{"compound": "hexagonal Mn3Sn", "space_group": "P63/mmc, no. 194", "method": "HSE12s", "density of electronic states g(E) within roughly 0.4 eV on either side of the Fermi level [states/eV per atom]": 0.462, "spin polarization P close to the Fermi level [%]": -61.05, "highest spin moment of any atom [μB]": 4.306, "measured": "ordered moment = 3 μB (hexagonal, AB-stacked breathing kagome, for Mn, neutron diffraction)"}
{"compound": "Sc2RuZn4", "space_group": "P4/nmm, no. 129", "system": "Cu_Zn center, 1/16 substitution", "method": "AM05", "density of electronic states g(E) within roughly 0.4 eV on either side of the Fermi level [states/eV per atom]": 0.409}
{"compound": "Y9In3N2", "space_group": "P-3m1, no. 164", "system": "Sn_In center (site 2 of 2), 1/6 substitution", "method": "HSE06", "density of electronic states g(E) within roughly 0.4 eV on either side of the Fermi level [states/eV per atom]": 0.648}
{"compound": "Pd12Se15Cl", "space_group": "Pm, no. 6", "method": "PBEsol", "density of electronic states g(E) within roughly 0.4 eV on either side of the Fermi level [states/eV per atom]": 0.528}
{"compound": "Au5SiSb", "space_group": "P4/mmm, no. 123", "method": "LDA", "remark": "doubtful", "density of electronic states g(E) within roughly 0.4 eV on either side of the Fermi level [states/eV per atom]": 0.284}
{"compound": "VNb2TaO8", "space_group": "P2/m", "system": "Sc substituting for Nb, 1 in 4", "method": "PBEsol", "remark": "doubtful: the cell isn't fully relaxed", "density of electronic states g(E) within roughly 0.4 eV on either side of the Fermi level [states/eV per atom]": 0.392, "spin polarization P close to the Fermi level [%]": 38.24, "total magnetic moment per cell [μB]": 4.484, "highest spin moment of any atom [μB]": 1.481}
{"compound": "Sn6Ge5Si", "space_group": "P3m1, no. 156", "system": "Va_Ge (q = 0) center (site 1 of 5), supercell size: 36 atoms", "method": "HSEsol", "density of electronic states g(E) within roughly 0.4 eV on either side of the Fermi level [states/eV per atom]": 0.186}
{"compound": "BaIrGe3", "space_group": "I4mm, no. 107", "system": "Pb_Ge center (4-fold site), 1/15 substitution", "method": "r²SCAN+rVV10", "density of electronic states g(E) within roughly 0.4 eV on either side of the Fermi level [states/eV per atom]": 0.382}